DFT results

Crystal & Space group & Case & Theory & Remark & Total (electronic + ionic) dielectric constant & observed \\
\hline
B8 magnesium telluride & - & +4.5% shear strain between [1-100] and [11-20] & r2SCAN+D3(BJ)-ATM & - & 17.7 & unstrained MgTe (β, wurtzite, P63mc): static permittivity = 6.1 \\
BeZnSeTe & P3m1 & - & PBEsol & - & 9.3 & - \\
sphalerite-type cadmium telluride & - & +4.5% uniaxial strain along [110], other dimensions held & r2SCAN & doubtful & 11.6 & unstrained CdTe (zincblende, F-43m): static permittivity = 10.2 (300 K) \\
rhombohedral RaSnF₆ & R-3, rhombohedral & at 3 GPa & PBEsol & - & 8.1 & - \\
tetragonal CaKRbH$_{4}$ & #107 & +1.8% shear strain between [001] and [100] & r2SCAN & - & 10.8 & - \\
scheelite-type yttrium orthovanadate & - & -3% biaxial strain in the (100) plane, other dimensions held & PBEsol & - & 15.9 & unstrained YVO4 (I41/amd): static permittivity = 11.03 (polycrystal, microwave TE01δ resonator) \\
anticotunnite lithium oxide & - & +2.4% biaxial strain in the (001) plane & PBEsol & - & 18.5 & unstrained Li2O (Fm-3m): static permittivity = 6 (at 7-15 GHz, before irradiation, microwave cavity perturbation) \\
MgBe3Se4 & P-43m & - & SOGGA & - & 8.2 & - \\
Ca6ZrSe8 & Fm-3m & +2.4% biaxial strain in the (111) plane & PBEsol & - & 14.6 & - \\
post-perovskite magnesium metagermanate & - & +1% biaxial strain in the (010) plane & PBEsol & - & 24.0 & unstrained MgGeO3 (Pbca): static permittivity = 6.8 (polycrystal, microwave dielectric measurement) \\
monoclinic LiNa$_{3}$Cl$_{2}$I$_{2}$ & #5 & - & PBEsol & - & 4.7 & - \\
cubic VAu$_{3}$Te$_{4}$ & #215 & - & PBEsol & doubtful & 15.8 & - \\
Ba2LiO2Br & R-3m & - & r2SCAN & - & 8.4 & - \\
rhombohedral AcCsTeSe & #160 & - & r2SCAN & - & 11.0 & - \\
monoclinic Na$_{2}$KPO$_{3}$S & #8 & -1.5% biaxial strain in the (001) plane & r2SCAN & - & 6.1 & - \\
irarsite (IrAsS) & #198 & - & r2SCAN & - & 16.9 & - \\
M-type lutetium tantalate & #15 & -0.5% uniaxial strain along [001] & PBEsol & - & 19.9 & unstrained LuTaO4 (M'-type fergusonite, P2/a, P2/c): static permittivity = 16.2 (ceramic, 300 K, infrared reflectivity fit) \\
monoclinic PtRuTiHfSb₂ & #9 & +1.6% uniaxial strain along [010] & r2SCAN & doubtful & 25.3 & - \\
tetragonal Hg$_{3}$BeS$_{4}$ & #121 & - & r2SCAN+D3(BJ)-ATM & doubtful & 18.8 & - \\
monoclinic CsHS (cesium hydrosulfide) & #11 & - & r2SCAN & - & 6.5 & - \\
tetragonal ordered In$_{0.25}$Al$_{0.75}$Sb & #121 & - & PBEsol & doubtful & 14.6 & - \\
orthorhombic AgLiS & #67 & - & PBEsol & - & 8.9 & - \\
tetragonal GaPt$_{2}$Zr$_{2}$Sb & #122 & +0.8% uniaxial strain along [110] & r2SCAN & doubtful & 20.3 & - \\
MgAl2O4 spinel & Fd-3m & +2.4% uniaxial strain along [111], other dimensions held & r2SCAN & - & 8.3 & unstrained MgAl2O4 (spinel, Fd-3m): static permittivity = 8.18 (single crystal, at 1 MHz, two-terminal with edge corrections) \\
tetragonal Li$_{3}$VO$_{4}$ (lithium orthovanadate) & #121 & - & GAM & - & 7.2 & Li3VO4 (Pmn21): static permittivity = 6.65 (powder, microwave dielectric measurement) \\
monoclinic Zn$_{4}$AsPN$_{6}$ & #8 & - & r2SCAN+D4 & - & 10.4 & - \\
orthorhombic CdSiO$_{3}$ (cadmium metasilicate) & #72 & - & PBEsol & - & 7.9 & - \\
K2NaLiZn2O4 & Cm & on the lattice of Rb2NaLiZn2O4 & PBEsol & - & 15.5 & - \\
KH2N & P21/m & - & r2SCAN+D4 & - & 11.1 & - \\
rhombohedral BiTlNa$_{2}$I$_{6}$ & #146 & - & r2SCAN & - & 12.6 & - \\
tetragonal Y$_{2}$MgGeN$_{4}$ & #121 & - & PBEsol & - & 12.2 & - \\
tetragonal ScZn$_{2}$LiSe$_{4}$ & #121 & - & PBEsol & - & 9.6 & - \\